## Ti2GaN (R-3m)
DFT (PBEsol) results
lowest Γ-point phonon frequency excluding acoustic modes (imaginary reported as negative): 133.2 1/cm
basal-plane ρe-ph at room temperature: 21.85 μΩ-cm
e-ph resistivity at room temperature (I ∥ c): 21.49 μΩ-cm
electron-phonon coupling strength λ: 0.277
electron MFP at room temperature: 8.486 nm

## ScNbMoGa (P4mm), +0.5% equibiaxial strain in (110)
DFT (PBEsol) results
lowest Γ-point phonon frequency excluding acoustic modes (imaginary reported as negative): 121.2 1/cm

## KAgO2 (C2/c)
DFT (PBEsol) results
lowest Γ-point phonon frequency excluding acoustic modes (imaginary reported as negative): 95.06 1/cm

## CeIrGa3 (Fmm2)
DFT-LDA results
volume: 18.3 Å³ per atom

## TiGeO4 (Cmmm)
PET-OMAD-S (machine-learned potential) results
polycrystalline shear modulus in the Voigt-Reuss-Hill approximation: 113.7 GPa
Young's modulus E in the Hill approximation: 290.9 GPa
Hill-averaged Poisson ratio: 0.280
polycrystalline longitudinal elastic wave velocity vl: 8.488 km s⁻¹
aggregate shear-wave velocity VS: 4.693 km s⁻¹
Debye temperature from elastic wave velocities: 725.1 K

## AlN (R3m), uniaxial [0001] strain of -0.8%
r2SCAN meta-GGA results
remark: without LO-TO splitting
highest optical phonon frequency at Γ: 884 1/cm
experiment: AlN (F-43m): highest zone-centre phonon 646 cm⁻¹ (film, infrared spectroscopic ellipsometry)

## Hf2N2Se (P6_3/mmc)
DFT (PBEsol) results
lowest Γ-point phonon frequency excluding acoustic modes (imaginary reported as negative): 53.19 1/cm
average electronic part of the relative permittivity: 9.780
direction-averaged n(0): 3.127

## VPd2Pt (P4/mmm)
MS-B86bl results
density of states within about 0.2 eV of the Fermi energy: 0.720 states/eV per atom
average electron speed at the Fermi level: 2.869 10⁵ m/s
spin polarization near the Fermi level: 66.90 %
maximum site-projected spin moment: 1.376 μ_B

## Cs2Sn2Br4ClI (Amm2)
HSE06 hybrid DFT results
ΔHf: -1.34 eV per atom

## VGeAs (I4mm)
DFT (PBEsol) results
volume: 14.4 Å³ per atom

## Ba4Cd2Sb3P (Cm)
AM05 results
volume: 35.3 Å³ per atom

## CsCaP (P4/nmm), pressure: 4 GPa
PBE0 results
calculated Eg: 3.51 eV